Computed values

formula; space group; system; functional; remark; result; observed
C₂F₄; P2₁/c; -; rev-vdW-DF2; -; "calculated density 2.14 g/cc; energy relative to competing phases 391 meV/atom"; -
Cs8KYZr3Sb4As4; C2; -; r²SCAN; -; "calculated density 4.07 g/cc; energy relative to competing phases 115 meV/atom; cohesive energy E_c 3.13 eV per atom"; -
tantalum tungsten silicide Ta₂W₃Si₁₀; I4/mmm; (1 1 0) face; r²SCAN; -; work function φ 4.2 eV; -
potassium calcium nitride KCa₃N₁₂; P6/mmm; -; r²SCAN; -; "calculated density 2.53 g/cc; energy relative to competing phases 14 meV/atom; cohesive energy E_c 4.44 eV per atom; DOS(E_F) 0.48 per eV per atom"; -
copper cadmium aluminum telluride CuCd₂AlTe₄; I-42m; -; r²SCAN; -; ΔH_f -0.5 eV per atom; -
PtSiS; P2₁3; temperature: 300; Boltzmann equation in r2SCAN+rVV10; -; "average lattice thermal conductivity at room temperature (r2SCAN+rVV10) 45.0 W/m-K; smallest principal value of the lattice thermal conductivity tensor at room temperature from the Boltzmann transport equation with r²SCAN 45.03 W/m-K; κ_ph anisotropy ratio (max/min, 300 K, r2SCAN-BTE) 1.00; average phonon linewidth-to-frequency ratio at room temperature from the Boltzmann transport equation with r2SCAN 0.20 %; wave-like tunneling fraction of the lattice thermal conductivity at room temperature from the Boltzmann transport equation with r2SCAN 0.00 %"; -
Ti5Cd2C3; R-3m; -; GGA-PBEsol; -; ΔH_f -0.7 eV per atom; -
barium niobium oxide BaNb₂O₆; R3m; -; HSE; -; computed energy band gap 3.5 eV; BaNb2O6 (C2221): band gap 3.77 eV (powder, diffuse reflectance)
Tl₂GaGe₂Si₂BO₁₂; C2/c; -; Boltzmann equation in r2SCAN; -; mean phonon Γ/ω (r2SCAN, 300 K) 8.6 %; -
Sr2CeHfO6; P21/c; -; r²SCAN; -; volume 15 Å^3/atom; -
strontium iridium oxide Sr₃IrO₆; P2₁/c; -; HSE; without scattering by spins; "a-axis lattice thermal conductivity at room temperature (BTE, HSE06) 1.96 W/m-K; lattice thermal conductivity along the b axis at room temperature from the Boltzmann transport equation with HSE06 1.76 W/m-K; lattice thermal conductivity along the c axis at room temperature (BTE, HSE06) 2.08 W/m-K; orientation-averaged phonon thermal conductivity at room temperature excluding phonon-isotope scattering (BTE with the HSE06 hybrid functional) 1.95 W/m-K; largest principal value of the lattice thermal conductivity tensor at room temperature (HSE06, phonon BTE) 2.13 W/m-K"; -
ScGa2RhO6; P-1; -; r²SCAN; -; bulk modulus B_0 170 GPa; -
thallium titanium fluoride Tl₅TiF₉; Pmc2₁; -; r²SCAN; -; "shear elastic modulus 10 GPa; E-modulus 26 GPa"; -
CaZn3BiSb2Te; P-3m1; -; r²SCAN; -; volume 29 Å^3/atom; -
Ba₄Y₃AgAl₄O₁₅; P3m1; -; r²SCAN; -; computed energy band gap 3.4 eV; -
Zn2SiS2; Cm; -; r²SCAN; -; "calculated density 3.75 g/cc; energy relative to competing phases 49 meV/atom; cohesive energy E_c 3.44 eV per atom"; -